First-principles data

We ran GW (G0W0 from PBEsol) on ordered Sc₀.₂₅Ga₀.₂₅Al₀.₅N [Pm] and found that its calculated bandgap energy is 4.3 eV. When ordered Hf₀.₂₅Ti₀.₇₅O₂ [P-4m2] ((100)-plane biaxial strain: -1%) is calculated with GGA-PBEsol, the calculated bandgap energy is 2.0 eV. We ran GGA-PBEsol on CeNi4Cd [F-43m] (+1.5% uniaxial strain along [001]) and found that its calculated bandgap energy is 0.0 eV. When ScInN2 [P-3m1] (+2.4% uniaxial strain along [0001], other dimensions held) is calculated with GGA-PBEsol, the calculated bandgap energy is 0.5 eV. When Sn₃CuAu₂ [C2/m] ((100)-plane biaxial strain: -3.6%) is calculated with BLYP, the calculated bandgap energy is 0.0 eV. When AlB₃N₄ [Pmm2] is calculated with revPBE+D3(BJ), the calculated bandgap energy is 2.4 eV. We ran GGA-PBE on cubic perovskite HfPbO₃ (at 5 GPa) and found that its calculated bandgap energy is 2.4 eV. In the lab, HfPbO3 (perovskite, Pbam) at ambient pressure shows a band gap of 3.4 eV (optical measurement). When a 2D form of ordered W₀.₅Mo₀.₅Se₂ (+0.8% in-plane biaxial strain) is calculated with optB86b-vdW, the calculated bandgap energy is 1.4 eV. When Al2PSb [R3m] (+1.6% biaxial strain in the (0001) plane) is calculated with HSE06, the calculated bandgap energy is 1.0 eV. We ran LDA (VWN) on ReSSe [P-1] and found that its calculated bandgap energy is 1.1 eV. In experiments on ReSSe (alloy, P-1), the optical gap is 1.39 eV (exciton peak in optical absorption). When SbSBr [Pnma] (fixed SbSI cell) is calculated with r²SCAN+rVV10, the calculated bandgap energy is 2.0 eV. Experiment gives unstrained SbSBr (Pnma) a band gap of 2.22 eV. When Cr₄AlCuS₈ [F-43m] is calculated with GGA-PBEsol, the calculated bandgap energy is 0.0 eV. When Hf₃BC₂ [I4/mmm] is calculated with rSCAN, the calculated bandgap energy is 0.0 eV. We ran HSE06@PBE on rock-salt LiI (at 4 GPa) and found that its calculated bandgap energy is 5.3 eV. In the lab, LiI (rock salt, Fm-3m) at ambient pressure shows a band gap of 6.1 eV (mostly low-temperature values). We ran GGA-PBEsol on Zr2TaNbSi4 [P2/m] and found that its calculated bandgap energy is 0.0 eV. We ran r²SCAN on MoTa₃S₆ [R3] and found that its calculated bandgap energy is 0.0 eV.